DFT results

| formula | symmetry | case | method | remark | average volume per atom [Å3/atom] | measured |
|---|---|---|---|---|---|---|
| HfO₂S₂Sn | Cmmm, no. 65 | under 16 GPa pressure | PBEsol | - | 15.0 | - |
| Ti4Mo2CN | P-3m1 | - | PBE | - | 13.4 | - |
| Cu₂Na₂SeTe | P4mm, no. 99 | - | WC | - | 20.4 | - |
| Al₄Ba | I4/mmm, no. 139 | - | PBE | - | 23.8 | - |
| O₅TiW | Pm, no. 6 | (001) in-plane biaxial strain of +1% | PBEsol | - | 12.0 | - |
| B₂NP | P-6m2, no. 187 | - | r2SCAN+rVV10 | - | 12.3 | - |
| 3R-MoS2 | R3m | - | GFN1-xTB (tight binding) | doubtful: it relaxed to a cell whose proportions differ from the given one's by over 8% | 17.8 | volume = 17.61 Å³/atom (diffraction) |
| CaIrO3 | Cmcm | at 4 GPa | PBE | - | 11.4 | CaIrO3 (Cmcm) at ambient pressure: volume = 11.29 Å³/atom (2 K, diffraction) |
| Fe2Co3Ga | P4/mmm | +3% biaxial strain in the (100) plane | PET-OMat-S (machine-learned potential) | - | 12.0 | - |
| Bi₂CrMn | P-3m1, no. 164 | - | PET-OMat-S (machine-learned potential) | - | 23.3 | - |
| CrWCN | R3m | - | SevenNet-0 (machine-learned potential) | - | 9.8 | - |
| Cs2BrI | P4/mmm | - | PBE | - | 56.1 | - |